trigonal Pb<sub>2</sub>Cd<sub>4</sub>SeS<sub>5</sub> [No. 156] by MACE-MPA-0+D3(BJ) (machine-learned potential) → formation energy -0.55 eV per atom
trigonal Al<sub>3</sub>GaIn<sub>2</sub>N<sub>6</sub> [No. 157], +1.2% uniaxial strain parallel to [0001] by RPBE → average electron effective mass 0.18 m_e
Ga4TeSeS2 [No. 156], +1.6% (0001) biaxial strain by PBE+D3(BJ) → volume 25.0 Å³/atom
trigonal LuYO<sub>3</sub> [No. 156], biaxial ε<sub>∥</sub> = -1.5%, (0001) plane by DFT (PBE) → static dielectric constant κ 20.9
monoclinic ordered W<sub>0.375</sub>Mo<sub>0.625</sub> [No. 5], biaxial ε<sub>∥</sub> = -1.2%, (001) plane by DFT (PBEsol) → volume 15.2 Å³/atom
trigonal Ga<sub>2</sub>InYO<sub>6</sub> [No. 164] by r2SCAN meta-GGA → lowest zone-centre optic mode frequency (negative when imaginary) 94.28 cm-1
AgCrZrSe4 [P2/m] by DFT (PBEsol) (remark: doubtful: the gap is so narrow that the bands may be crossed or inverted) → computed energy band gap 0.03 eV
rhombohedral ordered InP<sub>0.8</sub>As<sub>0.2</sub> [No. 160] by DFT (PBE) → elastic modulus C<sub>44</sub> 26.18 GPa
rhombohedral ordered NiGe<sub>0.25</sub>Si<sub>0.75</sub> [No. 146], biaxial ε<sub>∥</sub> = -2.4%, (0001) plane by DFT (PBEsol) → electronic density of states near the Fermi level (within about 0.2 eV) 0.406 states/eV per atom
hexagonal SnIn<sub>2</sub>CuO<sub>6</sub> [No. 187], at 20 gigapascals by r2SCAN meta-GGA (remark: doubtful: the average over energy may be far from the value at the Fermi level itself, and can even change the other way) → electronic density of states near the Fermi level (within about 0.2 eV) 0.117 states/eV per atom, DOS spin polarization near E<sub>F</sub> -28.35 %
Pb2CrSe2Te [P3m1] by MACE-MPA-0 (machine-learned potential) (remark: doubtful: it relaxed to a cell whose proportions differ from the given one's by over 8%) → elastic modulus C<sub>44</sub> 32.14 GPa
alpha-silicon nitride [No. 159], biaxial ε<sub>∥</sub> = -0.5%, (11-20) plane by PET-OMAD-S (machine-learned potential) → volume 10.5 Å³/atom; vs experiment: unstrained Si3N4 (P31c): volume = 10.49 Å³/atom (diffraction)
trigonal Mg<sub>4</sub>GeHfO<sub>8</sub> [No. 156] by DFT (PBEsol) → formation energy -2.65 eV per atom
orthorhombic NiCuSeTe [No. 25] by MACE-MPA-0 (machine-learned potential) (remark: doubtful: it includes the strain energy of another functional's geometry) → formation energy -0.14 eV per atom
tetragonal TeMoO<sub>6</sub> [No. 99] by SevenNet-l3i5 (machine-learned potential) → bulk elastic modulus 144 GPa
rhombohedral NbVLi<sub>2</sub>O<sub>6</sub> [No. 146] by PET-OMat-S (machine-learned potential) → arithmetic mean of the Voigt and Reuss shear moduli 38.93 GPa, Hill Young's modulus E<sub>H</sub> 103.2 GPa, elastic modulus C<sub>11</sub> 171.7 GPa, elastic modulus C<sub>12</sub> 58.87 GPa, elastic modulus C<sub>13</sub> 59.17 GPa, elastic modulus C<sub>33</sub> 188.4 GPa